{"compound": "paraelectric SbSI", "system": "r2SCAN+rVV10 optimized structure", "method": "HSE06 hybrid DFT", "theoretical bandgap energy [eV]": 2.26, "experiment": "band gap 1.89 eV (paraelectric orthorhombic Pnma, single crystal, 300 K, optical absorption spectroscopy)"}
{"compound": "ReCl₃", "space_group": "R-3m", "method": "optB86b-vdW", "theoretical minimum direct band gap [eV]": 0.93}